Computed values

crystal & symmetry & case & measured & functional & remark & result \\
\hline
Mg2TiGeO6 & R3 & +0.8% uniaxial strain along [0001] & - & DFT-LDA & - & effective mass of electrons 1.28 m₀ \\
B1 CGe & - & - & - & AM05 & - & density of states within about 0.2 eV of the Fermi energy 0.422 states/eV per atom; mean Fermi velocity ⟨v_F⟩ 7.035 10⁵ m/s \\
AgNi & R-3m, no. 166 & constrained to the NiCu lattice & - & DFT (PBEsol) & - & mean Fermi velocity ⟨v_F⟩ 3.783 10⁵ m/s; largest local magnetic moment (spin contribution) 0.000 Bohr magnetons \\
Ge2SSe & Pmn2_1, no. 31 & ε_biax = -1.5% in the (010) plane & unstrained Ge2SSe (alloy, Pnma): smallest direct gap 1.38 eV (polarised absorption and photoreflectance) & rev-vdW-DF2 & - & calculated min. direct gap 0.776 eV \\
As2NbSc & P-6m2, no. 187 & - & - & hybrid DFT (HSE06) & - & calculated E_g 0.00 eV \\
L21 Co2GeNi & - & - & - & DFT (PBEsol) & - & volume 11.0 Å³/atom \\
GeSn7 & P-43m, no. 215 & -1.6% [110] uniaxial strain & - & DFT (r2SCAN) & - & calculated E_g 0.00 eV \\
NiSi2 & Fm-3m & -2.4% uniaxial strain along [001] & - & DFT (PBEsol) & - & calculated E_g 0.00 eV \\
In2GaAlAs4 & Cm & - & - & DFT (PBE) & - & formation enthalpy -0.32 eV/atom \\
GeSi & P6_3mc, no. 186 & ε_biax = -3% in the (11-20) plane & - & Tersoff (force field) & - & volume 20.4 Å³/atom \\
As3Ga2In2Sb & R3m, no. 160 & -1.5% [0001] uniaxial strain & - & GFN1-xTB (tight binding) & - & volume 26.5 Å³/atom \\
WSSe & R3m & - & WSSe (R3m): optical gap 1.77 eV (film, 1 layer, 295 K, micro-photoluminescence peak) & rev-vdW-DF2 & - & calculated E_g 0.93 eV \\
MgNi3O4 & R-3m, no. 166 & P = 3 GPa & - & DFT (PBEsol) & - & net magnetic moment μ 0.00 μ_B/atom \\
CoCuSi2 & Pmn2_1, no. 31 & ε_biax = -0.75% in the (100) plane & - & DFT (PBE) & - & lattice parameter a 3.449 Å; lattice parameter b 5.134 Å; c-axis lattice parameter 5.619 Å; calculated density 5.962 g/cm³; nearest-neighbor distance averaged over all atoms 2.288 Å; shortest Cu–neighbor distance in the first coordination shell 2.274 Å \\
HfMgO7Si2 & C2, no. 5 & - & - & DFT (PBE) & - & volume 11.7 Å³/atom \\
BrCsF2Ga & Imm2, no. 44 & - & - & DFT (PBE) & without LO-TO splitting & maximum zone-center phonon frequency (no LO-TO splitting) 581 cm-1 \\